Computed values

Co2B [I4/mcm], +1.2% biaxial strain in the (001) plane by GGA-PBEsol -> mean atomic volume 8.4 Å³ per atom [measured: unstrained Co2B (I4/mcm): volume 8.85 Å³/atom (diffraction)]
FeIr2 [P21/m] by GGA-PBEsol -> mean atomic volume 13.1 Å³ per atom
Y4Hf2As5P [Cm], uniaxial strain ∥ [010]: -2.4% by r²SCAN -> mean atomic volume 22.1 Å³ per atom
Ba4Sn [I4/m] by HSE -> mean atomic volume 55.1 Å³ per atom
Fe8Ag [I4/mmm], under biaxial strain of -3.6% in the (001) plane by PET-OMat-S (machine-learned potential) -> mean atomic volume 12.1 Å³ per atom
Cs2AgCuBr6 [I4/mmm], +3% biaxial strain in the (001) plane by r²SCAN -> mean atomic volume 33.6 Å³ per atom
Ti3Se4Te2 [C2/m] by r²SCAN+D3(BJ) -> mean atomic volume 23.7 Å³ per atom
MoSi4C5 [R3m], under biaxial strain of -1% in the (0001) plane by r²SCAN -> mean atomic volume 10.7 Å³ per atom